Calculated properties

| Formula | Symmetry | Case | Functional | Remark | Result | expt. |
|---|---|---|---|---|---|---|
| ScNb2O6 | P21 | +2% strain applied along the [100] axis | r²SCAN | - | unit-cell edge length a 5.836 Å; lattice parameter b 4.697 Å; lattice parameter c 7.884 Å; ρ 5.040 g/cc; mean nearest-neighbour (NN) spacing 1.989 Å; shortest center-to-vertex distance in the Nb coordination polyhedron 1.930 Å | - |
| CH3N3O2Se | P-1 | at 4 GPa | r²SCAN+D3(BJ) | - | unit-cell edge length a 5.458 Å; lattice parameter b 5.750 Å; lattice parameter c 7.152 Å; ρ 2.798 g/cc; mean nearest-neighbour (NN) spacing 1.264 Å; shortest center-to-vertex distance in the N coordination polyhedron 1.126 Å | - |
| Mg2SnZnO4 | P2/m | at 8 GPa | HSE06 | - | unit-cell edge length a 5.370 Å; lattice parameter b 3.030 Å; lattice parameter c 5.669 Å; ρ 5.714 g/cc; mean nearest-neighbour (NN) spacing 2.111 Å; shortest center-to-vertex distance in the Zn coordination polyhedron 2.134 Å | - |
| Zr3TiTe8 | R-3m | at 1 GPa | r²SCAN+D3(BJ) | - | unit-cell edge length a 7.802 Å; lattice parameter c 20.42 Å; ρ 6.213 g/cc; mean nearest-neighbour (NN) spacing 2.833 Å; average distance from the Te site to its 3 nearest neighbors 2.861 Å | - |
| Zr3Rh2Ga4 | P-6 | - | r²SCAN | - | unit-cell edge length a 6.937 Å; lattice parameter c 3.709 Å; ρ 8.146 g/cc; mean nearest-neighbour (NN) spacing 2.652 Å; shortest center-to-vertex distance in the Zr coordination polyhedron 2.779 Å; longest Zr bond length in the first coordination shell 3.105 Å | - |
| rock-salt mercury monoxide | - | at 16 GPa | r²SCAN | - | unit-cell edge length a 4.726 Å; ρ 13.63 g/cc; mean nearest-neighbour (NN) spacing 2.363 Å; shortest center-to-vertex distance in the Hg coordination polyhedron 2.363 Å; longest Hg bond length in the first coordination shell 2.363 Å; ΔV/V -8.923 % | HgO (montroydite, Pnma) at ambient pressure: density 11.21 g/cm³ (298 K, X-ray density) |
| ZnSnSb2 (zinc tin antimonide) | I-42d | +1.6% strain applied along the [110] axis | r²SCAN | - | unit-cell edge length a 6.361 Å; lattice parameter c 12.58 Å; ρ 5.583 g/cc; mean nearest-neighbour (NN) spacing 2.694 Å; shortest center-to-vertex distance in the Zn coordination polyhedron 2.647 Å; longest Zn bond length in the first coordination shell 2.661 Å | unstrained ZnSnSb2 (chalcopyrite, I-42d): a = 6.273, c = 12.546 Å (298 K), density 5.752 g/cm³ (X-ray) |
| Zr3TiSe2Te6 | P2/m | - | r²SCAN+rVV10 | - | unit-cell edge length a 9.452 Å; lattice parameter b 3.892 Å; lattice parameter c 9.507 Å; ρ 5.911 g/cc; mean nearest-neighbour (NN) spacing 2.765 Å; lattice angle β of the conventional cell 90.73 degrees | - |
| CH7P7O4 | Pc | +2% (100) biaxial strain | HSE06+D3 | - | unit-cell edge length a 3.748 Å; lattice parameter b 8.910 Å; lattice parameter c 17.61 Å; ρ 1.716 g/cc; mean nearest-neighbour (NN) spacing 1.481 Å; shortest center-to-vertex distance in the P coordination polyhedron 1.406 Å | - |
| Co4FePtNi12 | P-1 | - | GGA-PBEsol | - | unit-cell edge length a 4.300 Å; lattice parameter b 6.551 Å; lattice parameter c 7.421 Å; ρ 10.22 g/cc; mean nearest-neighbour (NN) spacing 2.430 Å; shortest center-to-vertex distance in the Ni coordination polyhedron 2.414 Å | - |
| delafossite copper aluminum dioxide | R-3m | +1% strain applied along the [0001] axis | HSE06 | - | unit-cell edge length a 2.846 Å; lattice parameter c 17.12 Å; ρ 5.082 g/cc; mean nearest-neighbour (NN) spacing 1.889 Å; shortest center-to-vertex distance in the Cu coordination polyhedron 1.882 Å; longest Cu bond length in the first coordination shell 1.882 Å | unstrained CuAlO2 (R-3m): a = 2.863, c = 16.979 Å (diffraction); unstrained CuAlO2 (delafossite, R-3m): density 5.06 g/cm³ |
| Mn6FeCo5 | Immm | - | GGA-PBEsol | - | unit-cell edge length a 3.963 Å; lattice parameter b 5.602 Å; lattice parameter c 11.89 Å; ρ 8.553 g/cc; mean nearest-neighbour (NN) spacing 2.422 Å | - |
| C2H12F6N6Ti | C2/m | at 2 GPa | r²SCAN+D3(BJ) | doubtful: two programs disagree under rVV10 | unit-cell edge length a 12.77 Å; lattice parameter b 7.250 Å | - |
| AgMnO2 | P-1 | - | GGA-PBEsol | - | unit-cell edge length a 2.863 Å; lattice parameter b 3.063 Å; lattice parameter c 6.322 Å; ρ 6.698 g/cc; mean nearest-neighbour (NN) spacing 1.948 Å | - |
| Fe4PdAl5 | P4/mmm | - | GGA-PBEsol | - | unit-cell edge length a 2.884 Å; lattice parameter c 14.40 Å; ρ 6.442 g/cc; mean nearest-neighbour (NN) spacing 2.471 Å | - |
| SrHg2InBi | C2/m | -1% (010) biaxial strain | r²SCAN | - | unit-cell edge length a 12.68 Å; lattice parameter b 5.214 Å; lattice parameter c 10.10 Å; ρ 9.238 g/cc; mean nearest-neighbour (NN) spacing 2.981 Å; shortest center-to-vertex distance in the Sr coordination polyhedron 3.301 Å | - |
| Ba2SnGeO6 | P4/mmm | -1.2% (001) biaxial strain | GGA-PBEsol | - | unit-cell edge length a 3.989 Å; lattice parameter c 8.073 Å; ρ 7.263 g/cc; mean nearest-neighbour (NN) spacing 2.122 Å; shortest center-to-vertex distance in the Ba coordination polyhedron 2.773 Å; longest Ba bond length in the first coordination shell 2.903 Å | - |
| La4SnSe3 | I4/mmm | - | r²SCAN | - | unit-cell edge length a 6.243 Å; lattice parameter c 12.48 Å; ρ 6.220 g/cc; mean nearest-neighbour (NN) spacing 3.104 Å; shortest center-to-vertex distance in the La coordination polyhedron 3.076 Å; longest La bond length in the first coordination shell 3.166 Å | - |
| Sn6S2PoTe3 | C2/m | +1.5% strain applied along the [010] axis | r²SCAN | - | unit-cell edge length a 7.534 Å; lattice parameter b 13.68 Å; lattice parameter c 7.596 Å; ρ 6.200 g/cc; mean nearest-neighbour (NN) spacing 2.928 Å; shortest center-to-vertex distance in the Po coordination polyhedron 3.191 Å | - |
| BaCu3O4 | Cmmm | -0.75% strain applied along the [100] axis | r²SCAN | - | unit-cell edge length a 5.476 Å | BaCu3O4 (Cmmm): a = 5.54, b = 10.97, c = 3.94 Å (diffraction, on the paper's own axes) |
| MgTcF6 | R-3 | at 5 GPa | r²SCAN | - | unit-cell edge length a 4.753 Å; lattice parameter c 13.72 Å; ρ 4.384 g/cc; mean nearest-neighbour (NN) spacing 1.931 Å; shortest center-to-vertex distance in the Tc coordination polyhedron 1.928 Å; longest Tc bond length in the first coordination shell 1.928 Å | - |
| C2H6Br2SSe | P21/c | at 1.5 GPa | r²SCAN+D3(BJ) | - | unit-cell edge length a 6.395 Å; lattice parameter b 6.800 Å; lattice parameter c 15.38 Å; ρ 3.060 g/cc; mean nearest-neighbour (NN) spacing 1.493 Å; shortest center-to-vertex distance in the C coordination polyhedron 1.084 Å | C2H6Br2SSe (P21/c): a = 6.518, b = 6.895, c = 16.17 Å (single crystal, 100 K, single-crystal X-ray diffraction, on the paper's own axes) |
| Ta6AlGa | Amm2 | - | r²SCAN | - | unit-cell edge length a 4.662 Å; lattice parameter b 6.211 Å; lattice parameter c 9.536 Å; ρ 14.22 g/cc; mean nearest-neighbour (NN) spacing 2.775 Å | - |
| Rb4PtAs2 | R-3m | at 6 GPa | r²SCAN | - | unit-cell edge length a 5.481 Å; lattice parameter c 25.70 Å; ρ 5.117 g/cc; mean nearest-neighbour (NN) spacing 2.855 Å; shortest center-to-vertex distance in the Pt coordination polyhedron 2.314 Å; longest Pt bond length in the first coordination shell 2.314 Å | - |